Simulation summary

formula	symmetry	system	theory	remark	result	measured
Bi2RuFeO6	R3	(0001) in-plane biaxial strain of +2%	PET-OMat-S (machine-learned potential)	-	strain-induced change in total energy 6.833 meV atom⁻¹; ⟨σ∥⟩ (tension positive) 4.139 GPa	-
MgCdZnO3	P3m1	-1.5% uniaxial strain along [1-100]	GGA-PBE	-	mean transverse strain ε_trans 0.486 %	-
α-Sr3P2O8	R-3m	-0.8% biaxial strain in the (0001) plane	MACE-MPA-0 (machine-learned potential)	-	strain-induced change in total energy 0.920 meV atom⁻¹; ⟨σ∥⟩ (tension positive) -1.403 GPa	-
RbTiOSe	Pmm2	-	SevenNet-0 (machine-learned potential)	doubtful: it relaxed to a cell whose proportions differ from the given one's by over 8%	cell volume per atom 25.8 Å3/atom	-
Ag2SiO3	Cmcm	-	HSE06@PBE	-	calculated minimum direct band gap 2.327 eV	-
zinc-blende AlAs	-	-	GW (G0W0 from PBE)	-	calculated minimum direct band gap 2.954 eV	smallest direct gap = 3.13 eV (Gamma-Gamma)
NbN	Fm-3m	-	RPBE	doubtful: it includes the strain energy of another functional's geometry	enthalpy of formation -0.80 eV per atom	NbN (phase not stated): formation enthalpy = -246.7 kJ/mol (298 K)
WReSe4	P-6m2	-	GGA-PBE	doubtful: it includes the strain energy of another functional's geometry	enthalpy of formation -0.29 eV per atom	-
InAl3C3	P-6m2	-	GGA-PBEsol	-	electronic density of states near the Fermi level (within about 0.2 eV) 0.272 states/eV per atom	-
Sr2HfSnO6	I4/m	-	GGA-PBE	doubtful: it includes the strain energy of another functional's geometry	enthalpy of formation -2.78 eV per atom	-
FeB2N3	R32	no spin	GGA-PBEsol	-	calculated bandgap energy 0.00 eV	-
CoAlCu2	P4mm	-	MACE-MPA-0 (machine-learned potential)	-	enthalpy of formation -0.15 eV per atom	-
BiTeCl	-	nanosheet, uniaxial strain εxx = -1.6%, x ∥ shortest lattice vector	HSE06+D3(BJ)	-	calculated minimum direct band gap 2.472 eV	-
InGa3Se2S2	P3m1	+3% equibiaxial strain in (0001), other strain components zero	PET-OMat-S+D3(BJ) (machine-learned potential)	-	strain-induced change in total energy 14.72 meV atom⁻¹; ⟨σ∥⟩ (tension positive) 3.038 GPa	-
Ca4GeN4	P2_1/c	(010) in-plane biaxial strain of +3%	r²SCAN	-	electron effective mass 0.35 m₀	-
La2YAlO6	R-3	-	GGA-PBE	doubtful	electron effective mass 3.25 m₀	-
AlGa3N4	Cm	[001]–[010] shear strain: +4.5%	LDA	-	mean nearest-neighbour (NN) spacing 1.903 Å; smallest first-neighbour distance of gallium 1.916 Å; longest Ga–X distance (X = first-shell neighbor) 1.943 Å	-
Al3P2As	Imm2	-	GGA-PBEsol	-	isotropic aggregate VP 7.018 km s⁻¹; polycrystalline transverse sound velocity 3.917 km s⁻¹; Debye temperature (elastic) 469.0 K	-
TiPtSi	Pnma	-	SevenNet-l3i5 (machine-learned potential)	-	GH 58.59 GPa; Hill-averaged Young's modulus 159.2 GPa	-
SrCaPI	Pmm2	-	GGA-PBEsol	-	lowest Γ-point phonon frequency excluding acoustic modes (imaginary reported as negative) 32.59 cm⁻¹	-
bcc Fe	-	-	AM05	-	electronic density of states near the Fermi level (within about 0.2 eV) 0.931 states/eV per atom; average electron speed at the Fermi level 4.065 10⁵ m/s; spin polarization near the Fermi level 47.67 %; maximum atom-resolved spin moment 2.178 Bohr magnetons	ordered moment = 2.2 μB (bcc, for Fe, 0 K, neutron diffraction)
beta-PtO2	-	(001) in-plane biaxial strain of +2.4%	GW (G0W0 from PBEsol)	-	calculated bandgap energy 1.00 eV	PtO2 (P-3m1): band gap = 1.3 eV (film, optical)
Cs2MoNaF6	Fm-3m	-	r²SCAN	-	incompressibility 42 GPa	-
LaRh2Ge2	I4/mmm	at 8 GPa	AM05	-	electronic density of states near the Fermi level (within about 0.2 eV) 0.519 states/eV per atom	-